Q: What does DFT-r2SCAN give for orthorhombic Mg3Ni2Cu (Cmmm) (remark: doubtful)?
A: The density of states N(E) averaged over approximately EF ± 0.2 eV is 0.429 states/eV per atom.

Task: estimate the DFT (LDA) result for tetragonal Ir3Ge (I4/mcm).
Answer: formation enthalpy -0.11 eV atom⁻¹

Task: estimate the r2SCAN+rVV10 result for triclinic HfSnPtSe3S3 (P1).
Answer: hole effective mass (harmonic mean over directions) 0.546 m_e and maximum phonon frequency at Γ (simulation cell) 319.8 cm⁻¹

Q: What does DFT-PBEsol give for Mn2CoGa (P4mm) (remark: doubtful)?
A: The formation enthalpy is -0.15 eV atom⁻¹.

Task: estimate the MS2 result for cubic Pt3Al (Pm-3m) (-2.4% biaxial strain in the (001) plane).
Answer: density of states N(E) averaged over approximately EF ± 0.2 eV 0.633 states/eV per atom and average Fermi velocity 3.875 10⁵ m/s

Q: What does TM give for tetragonal Ti2TaMo3 (P4mm)?
A: The atomic volume is 16.1 Å³/atom.

In experiments on LaTaO4 (Cmc21), the volume is 13.61 Å³/atom (diffraction).
Q: What does DFT-PBEsol give for tetragonal LaTaO4 (lanthanum tantalate) (I4_1/a)?
A: The atomic volume is 13.8 Å³/atom.

Task: estimate the DFT-r2SCAN result for orthorhombic TaNbSi (Fmmm).
Answer: atomic volume 16.2 Å³/atom

In experiments on CrO2 (rutile, P42/mnm), the saturation moment per atom is 0.667 μB.
Q: What does GAM give for fluorite-type CrO2 (Fm-3m)?
A: The magnetic moment is 0.67 μ_B/atom.

Q: What does PET-MAD-S 1.6 (machine-learned potential) give for tetragonal In2Al3P5 (I-4m2) (at 2 GPa)?
A: The atomic volume is 21.9 Å³/atom.

Task: estimate the r2SCAN+D3(BJ) result for monoclinic N2Se3O (Cc).
Answer: lowest optical-branch frequency at the BZ center (negative for an imaginary mode) 47.28 cm⁻¹

Q: What does rev-vdW-DF2 give for triclinic PN2Cl5 (P1)?
A: The calculated electronic band gap is 2.31 eV.

Task: estimate the HSE12s result for orthorhombic RbKSe (Pnma).
Answer: bulk modulus 17 GPa

Measurements on KCO3 (P21/c) find a volume of 15.33 Å³/atom (diffraction).
Q: What does SevenNet-0 (machine-learned potential) give for rhombohedral KCO3 (potassium peroxydicarbonate) (R-3c)?
A: The atomic volume is 18.3 Å³/atom.

Q: What does DFT-HSE06 give for monoclinic ZrTiGe2 (P2/m)?
A: The density of states N(E) averaged over approximately EF ± 0.2 eV is 0.264 states/eV per atom and the average Fermi velocity is 4.857 10⁵ m/s.

Q: What does DFT-r2SCAN give for monoclinic AgCuBi (C2/m)?
A: The density of states N(E) averaged over approximately EF ± 0.2 eV is 0.363 states/eV per atom.

Q: What does HSE06+D3(BJ) give for trigonal IrTeI (P3m1) (remark: doubtful: it relaxed to a cell whose proportions differ from the given one's by over 8%)?
A: The calculated lowest direct bandgap is 1.386 eV and the hole effective mass (harmonic mean over directions) is 0.355 m_e.

Task: estimate the DFT-PBEsol result for NbNi2Si2 (I4/mmm).
Answer: formation enthalpy -0.66 eV atom⁻¹

Q: What does r2SCAN+rVV10 give for tetragonal Co2HfGa (P4/mmm)?
A: The density of states N(E) averaged over approximately EF ± 0.4 eV is 0.651 states/eV per atom.

Q: What does DFT-HSE06 give for orthorhombic MgZnGeO4 (Imma)?
A: The calculated electronic band gap is 4.04 eV.

Task: estimate the DFT-r2SCAN result for monoclinic K2AsBr5 (C2) (on the lattice of K2SbBr5) (remark: without LO-TO splitting).
Answer: ω_max(Γ) 242 cm⁻¹

Q: What does optPBE-vdW give for hexagonal LaNiGe (P-6m2)?
A: The atomic volume is 21.6 Å³/atom.

Task: estimate the BEEF-vdW result for monoclinic Sc2GaN3 (C2/m).
Answer: atomic volume 11.0 Å³/atom

Measurements on Ba3SrNb2O9 (P63/mmc) find a volume of 16.33 Å³/atom (diffraction).
Q: What does BEEF-vdW give for Ba3SrNb2O9 (P-3m1)?
A: The atomic volume is 16.3 Å³/atom.